1. Pt3MgO6 in Cmmm: r²SCAN density 10.46 g/cm³, mean distance to the nearest neighbour 2.013 Å, lattice constant a 7.094 Å, lattice constant b 9.910 Å, lattice constant c 3.187 Å, mean distance from the Mg site to its 8 nearest neighbours 2.282 Å
2. Hf3TiN4 in No. 123: GGA-PBEsol resistivity from phonons at 300 K (in the basal plane) 18.32 μΩ cm, resistivity from phonons at 300 K (along c) 19.18 μΩ cm, electron-phonon coupling constant λ 0.901, electrons' mean free path at 300 K 4.201 nm
3. MgCdSe2 in I-42d: HISS+SOC volume 27.3 Å³/atom
4. LuNbN2 in No. 194: HISS volume 11.5 Å³/atom
5. Li3AgGe2O6 in No. 4: HSE volume 12.0 Å³/atom
6. RbNaMg2Sb2 in No. 99: GGA-PBEsol lowest optical phonon at the zone centre (negative if imaginary) 66.73 cm⁻¹
7. TaTiB4 in No. 47, superlattice with a 1 + 1 repeat: r²SCAN density 8.545 g/cm³, mean distance to the nearest neighbour 1.967 Å, lattice constant a 3.062 Å, lattice constant b 3.254 Å, lattice constant c 5.305 Å, mean distance from Ti to its 12 nearest neighbours 2.394 Å
8. Y2Au3Si in R-3m: r²SCAN+SOC formation energy -0.65 eV/atom
9. Rb2ZrBr6 in Fm-3m: HSE06+BSE binding energy of the lowest direct exciton 1.497 eV, energy of the lowest bright exciton 2.689 eV
10. Sc2FeRuIn2 in Amm2, +3.6% uniaxial strain along [100], other dimensions held: SOGGA lowest optical phonon at the zone centre (negative if imaginary) 107.2 cm⁻¹
11. ZrCo2As2 in No. 139, in the ZrCo2P2 lattice: r²SCAN+rVV10 calculated band gap 0.00 eV
12. Sr2Ga2Al2TeS7 in No. 8, uniaxially strained by +2.4% along [100]: PET-OMAD-S (machine-learned potential) volume 24.2 Å³/atom
13. ZrSnC2 in No. 156: r²SCAN volume 16.3 Å³/atom
14. Cu3SbS4 in No. 215, uniaxially strained by +1.2% along [111]: r²SCAN+rVV10 density of states within about 0.2 eV of the Fermi level 0.230 states/eV per atom
15. InAlSe2 in No. 62: DFT-LDA calculated smallest direct gap 1.061 eV
16. BaSrZn2Sn2 in No. 164: HSE12 calculated band gap 0.00 eV
17. InSbS3 in No. 36, uniaxially strained by +2.4% along [010], zero transverse strain: TASK calculated band gap 1.32 eV
18. ScInN2 in No. 156: rSCAN calculated band gap 1.79 eV
19. bismuth oxytelluride in No. 139: DFT-LDA volume 19.5 Å³/atom
20. FrRb3I4 in No. 65: DD-RSH-CAM calculated band gap 6.40 eV
21. ScIn in No. 123: GGA-PBEsol volume 21.6 Å³/atom
22. Sc2TiAlC in No. 123: r²SCAN formation energy -0.69 eV/atom
23. monoclinic tungstia in No. 14, uniaxially strained by -3% along [100]: r²SCAN lattice constant a 7.267 Å, lattice constant b 7.423 Å, lattice constant c 10.74 Å, density 7.367 g/cm³, mean distance to the nearest neighbour 1.791 Å, shortest distance from W to its first shell of neighbours 1.748 Å [experiment: WO3 (monoclinic, P21/c): a = 7.297, b = 7.528, c = 7.68 Å (powder, P21/n setting, XRD Rietveld refinement, on the paper's own axes); unstrained WO3 (γ, monoclinic, distorted ReO3 type, P21/c): density = 7.21 g/cm³ (295 K)]
24. TaTi2S5Se in No. 156: r²SCAN+D3(BJ) volume 19.7 Å³/atom